TaB₂ (Cmmm)
functional: DFT (PBE)
a: 3.102 Å
cell parameter along the b axis: 5.368 Å
unit cell dimension c: 3.327 Å
density: 12.14 g/cc
mean NN distance: 2.007 Å
Ta–neighbour distance averaged over the 12 closest atoms: 2.444 Å
measured: TaB2 (P6/mmm): density 12.6 g/cm³ (298 K)

AlYO₃ (P3m1)
functional: DFT (PBEsol)
a: 3.317 Å
unit cell dimension c: 6.228 Å
density: 4.587 g/cc
mean NN distance: 1.962 Å
min. internuclear distance: 1.777 Å
measured: AlYO3 (perovskite, Pnma): density 5.37 g/cm³ (single crystal)

CuZnO2 (Pmma)
functional: DFT (PBEsol)
a: 5.485 Å
cell parameter along the b axis: 5.498 Å
unit cell dimension c: 3.378 Å
density: 5.247 g/cc
mean NN distance: 1.948 Å
min. internuclear distance: 1.937 Å

LuAu₂In (Fm3̄m), Ga substitutional on In (Ga_In), substitution level 1/8
functional: DFT (PBE)
a: 6.914 Å
mean distance between the dopant and its 8 nearest neighbours: 2.926 Å
volumetric strain based on volume per atom: -0.747 %

ordered Hf₀.₅Zr₀.₅N (P4/mmm), W substitutional on Zr (W_Zr), substitution level 1/8
functional: DFT (PBE)
a: 3.216 Å
unit cell dimension c: 4.550 Å
mean distance between the dopant and its 6 nearest neighbours: 2.264 Å
volumetric strain based on volume per atom: -1.134 %

W4SeTe7 (Pm), Mo substituting for W (site 1 of 4), 1 in 8
functional: rev-vdW-DF2
a: 6.069 Å
cell parameter along the b axis: 3.507 Å
unit cell dimension c: 14.02 Å
mean distance between the dopant and its 6 nearest neighbours: 2.684 Å
volumetric strain based on volume per atom: -0.056 %

NbNi₃ (Pmmn)
functional: r2SCAN meta-GGA
a: 4.216 Å
cell parameter along the b axis: 5.063 Å
unit cell dimension c: 4.511 Å
density: 9.277 g/cc
mean NN distance: 2.502 Å
min. internuclear distance: 2.491 Å
measured: a = 4.26, b = 5.116, c = 4.565 Å (diffraction, on the paper's own axes)

Sb₂AsNF (C2/m)
functional: DFT (PBE)
a: 11.16 Å
cell parameter along the b axis: 3.701 Å
unit cell dimension c: 11.72 Å